Simulation summary

crystal  symmetry  system  functional  remark  computed smallest direct gap [eV]  observed
CuInO2  #33  -  PBE  -  0.537  -
HfZrO4  Pmmn  -  PBE0@PBE  -  6.953  -
wurtzite BP  P63mc  at 7.5 GPa  HSE06@PBE  -  3.615  BP (F-43m): smallest direct gap 4.25 eV (film, photo- and electroreflectance)
SiGe3  P3m1  -0.75% biaxial strain in the (0001) plane  PBEsol0  -  1.774  -
NaLiAs2Se4  #8  -2% axial strain in the [010] direction  mBJ  -  0.732  -
ScGaN2  #115  uniaxially strained by +4.5% along [100], zero transverse strain  GW (G0W0 from PBEsol)  -  3.285  -
rock-salt LiCl  Fm-3m  -  PBE0  -  8.549  band gap 9.4 eV (NaCl structure)
LaYIn2O6  #156  under 9 GPa pressure  HSE06@PBE  -  3.271  -
NaCaBO3  #15  -  LAK  -  3.927  -
CdSnI4  C2/m  -  optB88-vdW  -  2.084  -
Ga8Se5S3  Cm  -  HSE06@PBE  -  2.035  -
Pb2TiSnO6  #225  -  HSEsol  doubtful: the step to a band edge, which was taken from another method's bands, may not hold here  4.122  -
PbMg2SeTe2  #44  -  HSE06@PBE  -  2.169  -
Mg3Zn5O8  P3m1  P3m1 order with 25% unlike pairs  HSE03  -  2.792  -
Sr3AsBi  #221  under 1.5 GPa pressure  HSE06  -  0.293  -
HgBi2TiO6  P4mm  -  PBE+D3(BJ)  -  2.085  -
PbHfO2S  Pmm2  at 4 GPa  HSE06@PBE  -  1.911  -
Ba2BiTaO6  I4/m  +2.4% uniaxial strain along [001], other dimensions held  HSE06@PBE  -  3.865  Ba2BiTaO6 (R-3): band gap 3.2 eV (film, 40 nm, optical absorption)
NaLiPNbS6  #146  -  PBE0@PBE  -  2.616  -
Cs5Cl4I  #123  -  HSE03  -  4.838  -
argutite (GeO2)  -  under biaxial strain of -1.2% in the (001) plane  GW (G0W0 from PBE)  -  3.803  unstrained GeO2 (rutile, P42/mnm): band gap 4.68 eV (10 K, optical absorption)
WMoSTe3  #156  -1% axial strain in the [11-20] direction  HSEsol  -  1.268  -
Sc2YAlN4  Cm  -  LDA  -  1.227  -
Pb2ScNbO6  #25  -  PBE  -  2.405  Pb2ScNbO6 (alloy, Pm-3m): band gap 3.2 eV (optical absorption edge)
CdHgSeTe  #160  at the lattice parameters of MgHgSeTe  HSE06  -  0.504  -
TiSiC2  #156  at the lattice parameters of HfSiC2  PBEsol  -  0.996  -
trigonal Te  -  -  LDA  doubtful: the gap is so narrow that the bands may be crossed or inverted  0.040  band gap 0.34 eV (at 10 K, by optical absorption, on a single crystal)
vacancy-ordered double perovskite Cs2SnCl6  -  -  HSE03  -  3.722  optical gap 4.4 eV (cubic vacancy-ordered perovskite, powder, optical absorption)
CdZn2S2Se  #156  under biaxial strain of -1.2% in the (0001) plane  HSE06@PBE  -  1.575  -
GaSe  -  atomically thin sheet, at the lattice parameters of GaTe  rSCAN  -  1.014  -
Ta2O5  #65  under biaxial strain of +2% in the (100) plane  GW (G0W0 from PBE)  -  3.868  unstrained Ta2O5 (Amm2): band gap 4.0 eV (powder, diffuse reflectance)
InGaN2  Pmn21  +2% biaxial strain in the (001) plane  PBE0@PBE  -  1.848  In0.5Ga0.5N (alloy, wurtzite, P63mc): band gap 1.75 eV (film, 295 K, optical absorption)